First-principles data

Crystal  Symmetry  System  experiment  Functional  Result
RbAsTe2  P4/mbm  -  -  r2SCAN meta-GGA  volumetric mass density 4.800 g/cm3; mean nearest-neighbour distance 3.014 Å; unit-cell parameter a 8.629 Å; c-axis lattice parameter 3.862 Å; mean distance between the rubidium site and the 14 closest atoms 3.937 Å
ordered NaCl0.8Br0.2  I4/mmm  -  -  DFT (PBEsol)  volumetric mass density 2.447 g/cm3; mean nearest-neighbour distance 2.791 Å; unit-cell parameter a 4.016 Å; c-axis lattice parameter 28.33 Å; mean distance between the sodium site and the 6 closest atoms 2.838 Å
CaMn2O3  Cmmm  -  -  DFT (PBE)  volumetric mass density 4.401 g/cm3; mean nearest-neighbour distance 2.033 Å; unit-cell parameter a 3.923 Å; b-axis length 11.61 Å; c-axis lattice parameter 3.279 Å; mean distance between the calcium site and the 8 closest atoms 2.541 Å
barium zirconium trisulfide  P63/mmc  -  -  DFT (PBE)  volumetric mass density 4.146 g/cm3; mean nearest-neighbour distance 2.745 Å; unit-cell parameter a 6.929 Å; c-axis lattice parameter 6.257 Å; mean distance between the sulfur site and the 2 closest atoms 2.565 Å
magnesium indium selenide  R-3m  -  a = 4.03, c = 39.7 Å  PBE+D3(BJ)  volumetric mass density 4.998 g/cm3; mean nearest-neighbour distance 2.583 Å; unit-cell parameter a 4.070 Å; c-axis lattice parameter 39.58 Å; shortest interatomic distance involving In 2.515 Å
K4ZnSbAs  R3m  -  -  DFT (PBE)  volumetric mass density 2.440 g/cm3; mean nearest-neighbour distance 3.025 Å; unit-cell parameter a 5.925 Å; c-axis lattice parameter 28.10 Å; d_avg (Sb site to first-shell neighbours) 2.514 Å
gallium sesquioxide  P-3m1  -  Ga2O3 (α (corundum type), R-3c): density = 6.4762 g/cm³ (297 K, X-ray density)  DFT (PBE)  volumetric mass density 5.297 g/cm3; mean nearest-neighbour distance 1.969 Å; unit-cell parameter a 3.031 Å; c-axis lattice parameter 7.388 Å; mean distance between the gallium site and the 7 closest atoms 2.212 Å
Fe3Mn  R-3m  -  -  DFT-LDA  volumetric mass density 8.942 g/cm3; mean nearest-neighbour distance 2.360 Å; unit-cell parameter a 7.787 Å; c-axis lattice parameter 2.360 Å; mean distance between the manganese site and the 8 closest atoms 2.376 Å
ordered Mg0.75Cd0.25O  Pm-3m  +1% biaxial strain in the (001) plane  -  DFT (PBEsol)  volumetric mass density 4.816 g/cm3; mean nearest-neighbour distance 2.181 Å; minimum first-shell distance around O 2.181 Å; longest O–X distance (X = first-shell neighbor) 2.220 Å; strain perpendicular to the (001) plane -0.775 %
TlNbO4  Cmmm  -  -  DFT (PBEsol)  volumetric mass density 7.596 g/cm3; mean nearest-neighbour distance 2.015 Å; unit-cell parameter a 6.928 Å; b-axis length 7.213 Å; c-axis lattice parameter 3.161 Å; mean distance between the thallium site and the 6 closest atoms 2.241 Å
Ti3C2Ge  P63/mmc  -  density = 5.6 g/cm³ (312 MAX phase), a = 3.07, c = 17.76 Å  r2SCAN meta-GGA  volumetric mass density 5.405 g/cm3; mean nearest-neighbour distance 2.217 Å; unit-cell parameter a 3.094 Å; c-axis lattice parameter 17.81 Å; mean distance between the germanium site and the 6 closest atoms 2.744 Å
AgLiBi2O6  R3  -  -  DFT (PBEsol)  volumetric mass density 8.105 g/cm3; mean nearest-neighbour distance 2.123 Å; unit-cell parameter a 5.575 Å; c-axis lattice parameter 14.36 Å; mean distance between the silver site and the 6 closest atoms 2.467 Å